Crystal  Space group  Case  Theory  Remark  Result  measured
MgGeS₃  #15  -  MACE-MPA-0 (machine-learned potential)  -  formation energy -0.7 eV per atom  -
Rh₇Tl  #225  -  PET-OMat-S (machine-learned potential)  -  longitudinal speed of sound in a polycrystal 5.255 km/s; transverse speed of sound in a polycrystal 2.836 km/s; elastic Debye temperature 382.4 K  -
Ba2SrY3Ag3In3  Imm2  -  HSE12  -  volume 30 Å³ per atom  -
Ta2Al3  I4/mmm  -  LDA  -  density of states within about 0.2 eV of the Fermi level 0.754 states/eV per atom  -
LuAgMo₂O₈  #164  under 20 GPa pressure  GGA-PBEsol  -  mean electron effective mass 1.30 electron masses  -
Y₃NiZn₂Al₃  #189  uniaxial strain ε = +2% along [0001]  r²SCAN  -  mean transverse strain -0.882 %  -
NiFe  #166  -  r²SCAN  -  density 8.495 g/cm³; mean distance to the nearest neighbour 2.511 Å; lattice constant a 2.511 Å; lattice constant c 12.30 Å; shortest distance from Ni to another atom 2.511 Å  NiFe (tetrataenite, P4/mmm): density 8.28 g/cm³
C₈H₁₆N₂O₈S₂  #2  uniaxial strain ε = -1.5% along [001]  r2SCAN+D3(BJ)  doubtful: two programs disagree under rVV10  hole mass (harmonic mean over directions) 7.660 m_e  -
chalcopyrite AgAlTe₂  -  under 3 GPa pressure  HSE  -  volume 29 Å³ per atom  AgAlTe2 (I-42d) at ambient pressure: volume 29.31 Å³/atom (diffraction)
Cs₂NaMnClF₅  #107  -  GGA-PBEsol  -  mean electron effective mass 4.33 electron masses  -
Rb₂PdNiH₆  #164  -  GGA-PBEsol  -  lowest optical phonon at the zone centre (negative if imaginary) 46.58 cm⁻¹  -
Cu5Ir  Cmmm  -  PET-OMat-S (machine-learned potential)  -  bulk modulus 171 GPa  -
Ni₂SnSb  #38  -  mBEEF  doubtful  density of states within about 0.4 eV of the Fermi level 0.454 states/eV per atom  -
Sc₃Pt₂Ga  #71  +0.5% isotropic strain within the (010) plane  r²SCAN  -  lattice constant a 3.571 Å; lattice constant b 4.299 Å; lattice constant c 14.75 Å; density 8.723 g/cm³; mean distance to the nearest neighbour 2.730 Å; shortest distance from Ga to its first shell of neighbours 2.794 Å  -
CaTi₂In₄  #139  -  GGA-PBEsol  -  density of states within about 0.2 eV of the Fermi level 0.892 states/eV per atom; shear modulus (Hill average) 43.64 GPa; Young's modulus (Hill average) 110.0 GPa; elastic constant C11 118.3 GPa; elastic constant C12 63.81 GPa; elastic constant C13 51.67 GPa  -
TaHf₆  #139  -  mBEEF  doubtful  density of states within about 0.2 eV of the Fermi level 1.440 states/eV per atom  -
LiLuNiPb  #216  +1.5% isotropic strain within the (001) plane  MS2  -  energy relative to the unstrained cell 3.314 meV/atom; mean in-plane stress, positive in tension 2.344 GPa  -
HfTiW₂Si₂  #38  -  GGA-PBEsol  -  volume 15 Å³ per atom  -
GeSe  #221  -  GGA-PBEsol  -  density of states within about 0.2 eV of the Fermi level 0.578 states/eV per atom; mean Fermi velocity 8.172 10⁵ m/s  -
LaPt  #194  -  HISS  -  elastic Debye temperature 165.5 K  -
Tl₂LiCrH₆  #164  -  WC  without LO-TO splitting  highest zone-center phonon frequency 1505 cm⁻¹  -
SrCdF₄  #63  -  r²SCAN  -  volume 17 Å³ per atom  -
powellite (CaMoO₄)  -  (100) plane strained biaxially by +1.6%, remaining dimensions unchanged  BEEF-vdW  -  hole mass (harmonic mean over directions) 2.534 m_e; energy relative to the unstrained cell 2.709 meV/atom; mean in-plane stress, positive in tension 2.299 GPa  -
ScSiO  #166  -  mBJ  -  mean electron effective mass 1.05 electron masses  -